First-principles data

crystal & symmetry & system & measured & functional & computed electronic band gap [eV] \\
\hline
Sc2VPO8 & I-4m2 & 1 + 1 superlattice & ScV0.5P0.5O4 (alloy, I41/amd): band gap = 3.46 eV (295 K, diffuse reflectance) & OFR2 & 2.98 \\
NaLiTiCrSe4 & P2 & 2/2 superlattice & - & r2SCAN meta-GGA & 0.00 \\
AlGaN2 & R3m & 2/2 superlattice & - & HSE06 hybrid DFT & 3.92 \\
Cd3MgSe2S2 & R3m & 2/2 superlattice & - & evGW0@r²SCAN & 2.19 \\
Ge2HfZrO6 & Pm & 1 + 1 superlattice & - & HSE06 hybrid DFT & 4.68 \\
CrIr3 & Pm-3m & - & - & HSE06 hybrid DFT & 0.00 \\
Hf4Cr2ZnCd & Pmmm & 2/2 superlattice & - & HSE06 hybrid DFT & 0.00 \\
ZnSe & Fm-3m & - & ZnSe (F-43m): band gap = 2.8 eV (bulk) & r2SCAN meta-GGA & 0.00 \\